Computed values

compound & space group & system & theory & remark & result & lab value \\
\hline
Ca2ZrTiO6 & Fm-3m & - & PBEsol & - & lowest Γ-point phonon frequency excluding acoustic modes (imaginary reported as negative) -224.6 cm⁻¹ & - \\
VNbO$_4$ & I$\bar{4}$m2 & alternating spin-up and spin-down (101) planes & HSEsol & - & computed bandgap energy 0.52 eV & - \\
BaO & P4/nmm & on the lattice of PbO & PBEsol & - & m$_e$* 0.43 m_e & unstrained BaO (phase not stated): electron mass 0.59 m_e (600 K, Hall mobility) \\
CaMgNH & I$\bar{4}$m2 & using the CaMgNF cell parameters & r2SCAN & - & m$_h$* (harmonic average over directions) 1.048 m_e & - \\
SnGeSi2O8 & C2 & -1% biaxial strain in the (010) plane & r2SCAN & - & volume per atom 14.9 Å³ per atom & - \\
hafnium titanate (HfTiO$_4$) & P2/c & +1% uniaxial deformation along [001] & MACE-MPA-0 (machine-learned potential) & - & volume per atom 11.4 Å³ per atom & - \\
rutile niobium dioxide & - & at 9 gigapascals & optB88-vdW & - & DOS within ~0.2 eV of E$_F$ 0.455 states/eV per atom & - \\
GaAlP2 & Pmc21 & - & r2SCAN & - & one-third of the trace of the high-frequency dielectric tensor 8.277; directionally averaged long-wavelength refractive index 2.877 & - \\
geikielite (magnesium titanate) & R$\bar{3}$ & - & LDA & doubtful: it includes the strain energy of another functional's geometry & heat of formation -3.24 eV/atom & formation enthalpy -3.259 eV/atom (geikielite) \\
Y$_3$Sc$_4$InN$_8$ & Pm & - & PBE0 & - & computed lowest direct band-gap energy E$_{dir}$ 2.238 eV & - \\
SnGeSb$_2$Te$_5$ & R3m & ε$_{biax}$ = -3.6% in the (0001) plane, all other strains zero & r²SCAN+rVV10 & - & ΔE vs. the undeformed cell 26.16 meV per atom; avg. in-plane stress (+ = tension) -3.809 GPa & - \\
AuCu$_5$Sn$_4$Bi$_2$ & Cm & (001)-plane biaxial strain: -2.25% & r2SCAN & - & volume per atom 19.8 Å³ per atom & - \\
cobalt monosilicide (CoSi) & F$\bar{4}$3m & - & PBEsol & - & density 4.551 g cm⁻³; mean nearest-neighbour distance 2.177 Å; lattice parameter a 5.026 Å; shortest Co–X distance (X any atom) 2.177 Å & CoSi (cubic, P213): density 6.6 g/cm³ \\
Ca2PBr & P-6m2 & - & LDA & - & elastic tensor component C$_{33}$ 132.3 GPa; elastic tensor component C$_{44}$ 19.25 GPa; ν (Hill average) 0.364 & - \\
InGaO$_3$ & R3c & - & SCAN & - & computed bandgap energy 2.51 eV & InGaO3 (β-Ga2O3 type, C2/m): band gap 3.3 eV (approximate) \\
δ-WN & P-6m2 & - & PBE & - & lattice parameter a 2.867 Å; length of lattice vector c 2.914 Å; density 15.83 g cm⁻³; mean nearest-neighbour distance 2.205 Å; shortest W–neighbor distance in the first coordination shell 2.205 Å; maximum first-shell bond length around tungsten 2.205 Å & a = 2.89, c = 2.83 Å (diffraction), density 15940 kg/m³, or 15.94 g/cm³ (hexagonal) \\
SiSbI & P3m1 & - & MACE-MPA-0 (machine-learned potential) & doubtful: it includes the strain energy of another functional's geometry & heat of formation 0.12 eV/atom & - \\
ZnTe & F-43m & -1.2% biaxial strain in the (001) plane & PBE & - & volume per atom 29.2 Å³ per atom & unstrained ZnTe (F-43m): volume 28.22 Å³/atom (diffraction) \\
Ti$_4$ZnPbC$_2$ & P$\bar{6}$m2 & -2% uniaxial deformation along [11$\bar{2}$0] & MACE-MPA-0 (machine-learned potential) & - & ΔE vs. the undeformed cell 3.868 meV per atom; σ (uniaxial, tension positive) -4.229 GPa & - \\
Co$_3$AlSnS$_2$ & R$\bar{3}$m & - & PET-OMat-S (machine-learned potential) & - & bulk modulus B 113 GPa & - \\
zinc-blende GaP & F-43m & +1.5% shear strain between [110] and [001] & PBEsol+D3(BJ) & - & m$_h$* (harmonic average over directions) 0.223 m_e; ΔE vs. the undeformed cell 0.928 meV per atom; stress in shear 0.979 GPa & unstrained GaP (F-43m): hole mass 0.6 m_e (weighted average) \\
Na$_2$Nb$_3$S$_6$ & R32 & -1% uniaxial deformation along [0001] & PBEsol & - & computed bandgap energy 0.00 eV & - \\
Ru3Ni & Immm & at 4.5 GPa & vdW-DF-cx & - & DOS within ~0.2 eV of E$_F$ 1.125 states/eV per atom; average electron speed at the Fermi level 3.446 10⁵ m/s & - \\
Mn$_2$Co$_4$GaPb & R$\bar{3}$m & - & PBEsol & - & heat of formation 0.03 eV/atom & - \\
ScZn$_2$Ge$_2$ & I4/mmm & - & r2SCAN & - & heat of formation -0.22 eV/atom & - \\
NaAsF$_4$ & Cmmm & - & PBEsol & - & m$_e$* 1.09 m_e & - \\
SnSi$_2$ & Imm2 & - & PBE0@PBE & - & computed lowest direct band-gap energy E$_{dir}$ 1.864 eV & - \\
Dy3MnAlS7 & P63 & - & PBE & - & heat of formation -1.87 eV/atom & - \\
Na2CuFeF6 & P21/c & - & PBE+U & - & heat of formation -2.53 eV/atom & - \\
GaAl$_2$As$_3$ & P3m1 & (0001)-plane biaxial strain: +1.5% & SevenNet-0 (machine-learned potential) & - & ΔE vs. the undeformed cell 4.187 meV per atom; avg. in-plane stress (+ = tension) 1.848 GPa & - \\
Ta2NbAl9 & Fmmm & -0.8% uniaxial strain along [001] & PBEsol & - & computed bandgap energy 0.00 eV & - \\
In$_2$GaAlO$_6$ & R3 & - & SevenNet-0+D3(BJ) (machine-learned potential) & - & G$_{VRH}$ 71.60 GPa; aggregate Young's modulus Y (VRH) 190.0 GPa; elastic tensor component C$_{11}$ 311.6 GPa; elastic tensor component C$_{12}$ 162.8 GPa; elastic tensor component C$_{13}$ 119.1 GPa; elastic tensor component C$_{33}$ 247.2 GPa & - \\